First-principles data

Q: What does r²SCAN+D4 give for TiNF [P4/nmm]?
A: The energy of formation is -2.54 eV per atom.

Task: estimate the HSE result for lithium mercury tin selenide (Li2HgSnSe4) [I-42m, no. 121].
Answer: energy of formation -0.80 eV per atom

Task: estimate the r²SCAN+rVV10 result for the Nb-Au-Cd compound Nb2Au3Cd2 [I4/mmm, no. 139].
Answer: energy of formation -0.10 eV per atom

Q: What does GGA-PBEsol give for B2 RuAl [Pm-3m]?
A: The energy of formation is -0.63 eV per atom.
When RuAl (Pm-3m) is measured, the formation enthalpy is -109 kJ/mol (calorimetry).

Task: estimate the r²SCANh result for KNa(IO3)2 [R3, no. 146].
Answer: energy of formation -0.92 eV per atom

Task: estimate the r²SCAN result for LiAgGe2Cl6 [R3, no. 146].
Answer: energy of formation -1.06 eV per atom

Q: What does r²SCAN+rVV10 give for orthorhombic SiS2 [Ibam]?
A: The energy of formation is -0.75 eV per atom.
In experiments on SiS2 (Ibam), the formation enthalpy is -250.6 kJ/mol (298 K).

Q: What does r²SCAN+rVV10 give for sodium gold antimonide (Na5AuSb2) [R-3m, no. 166]?
A: The energy of formation is -0.52 eV per atom.

Task: estimate the r²SCAN result for Ca(ClO2)2 [Ccce, no. 68].
Answer: energy of formation -0.93 eV per atom
In experiments on Ca(ClO2)2 (phase not stated), the formation enthalpy is -162.1 kcal/mol, or -1.004 eV/atom (298 K).

Q: What does GGA-PBE give for SrAcSn2O6 [Imm2]?
A: The energy of formation is -2.24 eV per atom.

Task: estimate the r²SCAN result for SrAg4In2 [I4/mmm].
Answer: energy of formation -0.22 eV per atom

Task: estimate the r²SCAN result for CuPSe3 [P-31m, no. 162].
Answer: energy of formation -0.04 eV per atom

Q: What does r²SCAN give for rubidium yttrium gold telluride (RbY2AuTe4) [Cmcm, no. 63]?
A: The energy of formation is -1.33 eV per atom.

Task: estimate the r²SCAN result for barium neodymium bismuth oxide (Ba2NdBiO6) [C2/m, no. 12].
Answer: energy of formation -2.59 eV per atom

Task: estimate the r²SCAN+rVV10 result for sodium scandium selenide (NaSc4Se5) [P6_3/mmc, no. 194].
Answer: energy of formation -1.85 eV per atom

Q: What does HSE give for copper mercury aluminum telluride (CuHg2AlTe4) [I-42m, no. 121]?
A: The energy of formation is -0.39 eV per atom.